crystal, symmetry, case, theory, remark, result, experiment
monoclinic LaYGa2O6, C2/c, -, r2SCAN meta-GGA, -, density 5.51 g/cm³; energy above competing phases 24 meV/atom; cohesive energy 6.06 eV/atom, -
trigonal Co3NiSn2, P-3, -, r2SCAN meta-GGA, the magnetic order is undecided, net magnetic moment 0.9 μB per atom, -
rhombohedral Be4BC2N, R-3m, -, HSE06 hybrid DFT, -, calculated band gap 0.4 eV, -
monoclinic NaCaGd2Y3O5Br2Cl4, Cm, -, r2SCAN meta-GGA, -, bulk modulus 27 GPa, -
orthorhombic Mn5AgGe4, Pmm2, -, r2SCAN meta-GGA, -, largest atomic moment 3.73 μB; magnetisation 0.00 T; size of the spin polarisation at Fermi level 0.00 %; lead of parallel spins over the best other order -69 meV per magnetic atom, -
rhombohedral Ga3Te2, R-3m, -, r2SCAN+rVV10, -, density 5.40 g/cm³; energy above competing phases 24 meV/atom; cohesive energy 3.13 eV/atom; states at Fermi level 0.05 per eV per atom, -
NaCl-type LaAs, -, -, r2SCAN+rVV10, -, formation energy -1.8 eV per atom, formation enthalpy -73 kcal/mol (NaCl structure)
orthorhombic CoInO3, Cmcm, -, r2SCAN meta-GGA, -, density 6.42 g/cm³; energy above competing phases 110 meV/atom; cohesive energy 4.61 eV/atom, -
monoclinic Cr2NbO6, Pc, -, r2SCAN+U, -, volume 10 Å³ per atom, -
orthorhombic Ca2SnO4, Cmmm, spin-unpolarized, r2SCAN meta-GGA, -, volume 15 Å³ per atom, Ca2SnO4 (Pbam): volume 13.02 Å³/atom (diffraction)
tetragonal AlNbMoO7, P41, -, r2SCAN+rVV10, -, density 4.77 g/cm³; energy above competing phases 41 meV/atom; cohesive energy 6.32 eV/atom, -
rhombohedral Sr2PtPI, R3m, -, r2SCAN+rVV10, -, formation energy -1.5 eV per atom, -